DFT results

With G0W0 with spin-orbit coupling, we obtain for defect chalcopyrite cadmium gallium telluride a calculated band gap of 1.9 eV.
Calculations on CsPd$_{4}$Sb$_{12}$ (Im$\bar{3}$, No. 204) with r²SCAN yield a calculated band gap of 0.0 eV.
With r²SCAN, we obtain for Cs$_{2}$AgZn$_{2}$ (R$\bar{3}$m, No. 166) a calculated band gap of 0.0 eV.
Calculations on Zn$_{3}$BeTe$_{4}$ (P$\bar{4}$3m, No. 215) with DD-RSH-CAM with spin-orbit coupling yield a calculated band gap of 2.9 eV.
With HSE, we obtain for Hf$_{3}$SnO$_{8}$ (P$\bar{1}$, No. 2) a calculated band gap of 5.3 eV.
Calculations on Bi$_{4}$AsSe$_{7}$ (P$\bar{3}$m1, No. 164) with rev-vdW-DF2 yield a calculated band gap of 0.0 eV.
Calculations on Rb$_{3}$SeS$_{2}$ (P$\bar{6}$2m, No. 189) with r2SCAN+rVV10 yield a calculated band gap of 1.4 eV.
Calculations on lutetium stannate (Fd$\bar{3}$m, No. 227) with DD-RSH-CAM with spin-orbit coupling yield a calculated band gap of 5.6 eV.
Calculations on Sm$_{2}$Mo$_{2}$C$_{3}$ (C2/m, No. 12) with r²SCAN (remark: 4f levels left out) yield a calculated band gap of 0.0 eV.
Calculations on La$_{3}$YO$_{6}$ (R$\bar{3}$, No. 148) with HSE yield a calculated band gap of 5.4 eV.
In experiments on ZnMnTe2 (alloy, F-43m), the optical gap is 2.0 eV (UV-vis-NIR absorption edge). With HSE, we obtain for ZnMnTe2 (P-4m2) a calculated band gap of 2.6 eV.
With r2SCAN+rVV10, we obtain for Al2Se (P-3m1) a calculated band gap of 0.0 eV.
With HSE, we obtain for Ca$_{2}$Ga$_{4}$Si$_{5}$O$_{18}$ (Cccm, No. 66) a calculated band gap of 6.0 eV.
Calculations on KCu$_{2}$NbSe$_{4}$ (Ama2, No. 40) with DD-RSH-CAM with spin-orbit coupling yield a calculated band gap of 2.7 eV.
With HSE, we obtain for La9ErO15 (P1, no. 1) (remark: 4f levels left out) a calculated band gap of 5.3 eV.
Calculations on Cu2TiSe3 (C2/m) with an optimally tuned hybrid with spin-orbit coupling yield a calculated band gap of 1.0 eV.